Task: estimate the B3LYP result for magnesium tin oxide (MgSnO2) (I4mm, no. 107) (+1% (100) biaxial strain, out-of-plane dimension fixed).
Answer: computed band gap E_g 3.30 eV

Task: estimate the LC-ωPBE result for MgCd5S4Se2 (Pmm2, no. 25).
Answer: computed band gap E_g 7.05 eV

Q: What does HISS+SOC give for Zn4MgSe2Te3 (I-4m2, no. 119) (-1.2% uniaxial deformation along [001])?
A: The computed band gap E_g is 2.18 eV.

Task: estimate the HSE06 result for WGe5C6 (C222) (at 6 GPa).
Answer: computed band gap E_g 0.00 eV

Task: estimate the PBEsol+SOC result for A-type Ac2O3 (external pressure of 8 GPa).
Answer: computed band gap E_g 3.59 eV

Task: estimate the SG4 result for Ga2AlN2As (P3m1).
Answer: computed band gap E_g 0.00 eV

Task: estimate the HISS result for the Ba-Au-Zn compound BaAuZn2 (R3m, no. 160) (lattice fixed to that of BaCuZn2).
Answer: computed band gap E_g 0.00 eV

Q: What does TASK give for HgF2 (Pnma) (+3% uniaxial strain along [100])?
A: The computed band gap E_g is 2.14 eV.

Task: estimate the r²SCAN result for AlRbBrCl5 (P1, no. 1).
Answer: computed band gap E_g 2.96 eV

Task: estimate the r2SCAN+D3(BJ)-ATM result for barium tin oxide (BaSn3O4) (P-62c, no. 190).
Answer: computed band gap E_g 2.15 eV

Q: What does r²SCAN give for In5P4Sb (Cm, no. 8)?
A: The computed band gap E_g is 0.43 eV.

Q: What does r2SCAN+SOC give for potassium sodium indium bromide (KNaIn2Br4) (P2/m, no. 10)?
A: The computed band gap E_g is 2.64 eV.

Q: What does HSE06 give for RbVN2 (I-42d)?
A: The computed band gap E_g is 1.38 eV.

Task: estimate the HISS result for lead zinc tin selenide (Pb2ZnSnSe4) (P2/m, no. 10) (lattice fixed to that of Pb2CdSnSe4).
Answer: computed band gap E_g 0.00 eV

Task: estimate the r²SCAN result for MgZn2O3 (I4/mmm) (+2.25% biaxial strain in the (001) plane, other dimensions held).
Answer: computed band gap E_g 2.04 eV
Experimentally, MgZn2O3 (alloy, P63mc) has a band gap of 3.99 eV (film, optical transmission).

Task: estimate the HSE06 result for ZrNaPO5 (C2/c, no. 15).
Answer: computed band gap E_g 5.89 eV

Task: estimate the r2SCAN+rVV10 result for zinc tungsten oxide (ZnWO4) (I41/a, no. 88).
Answer: computed band gap E_g 2.37 eV

Q: What does HSE06 give for the Ti-W compound TiW3 (P4/mmm, no. 123)?
A: The computed band gap E_g is 0.00 eV.

Task: estimate the PBEsol result for ZnLuPO (R-3m, no. 166) (-0.8% uniaxial deformation along [1-100]).
Answer: computed band gap E_g 0.85 eV

Task: estimate the PBEsol+DMFT result for the Nb-Co compound NbCo5 (P-62m, no. 189) (lattice fixed to that of MnCo5).
Answer: computed band gap E_g 0.00 eV

Q: What does HSE06 give for AlBP2 (Pmn21, no. 31) (+2.4% uniaxial deformation along [001])?
A: The computed band gap E_g is 1.36 eV.

Q: What does HSE06@PBE give for sodium tantalum nitride (NaTaN2) (R-3m, no. 166) (external pressure of 10 GPa)?
A: The computed band gap E_g is 2.24 eV.

Task: estimate the r²SCAN result for Sn7STe6 (R-3m, no. 166) (remark: doubtful: the gap is so narrow that the bands may be crossed or inverted).
Answer: computed band gap E_g 0.02 eV

Task: estimate the HSE06 result for Cr6N (P-31m) (on the lattice of Cr6O).
Answer: computed band gap E_g 0.00 eV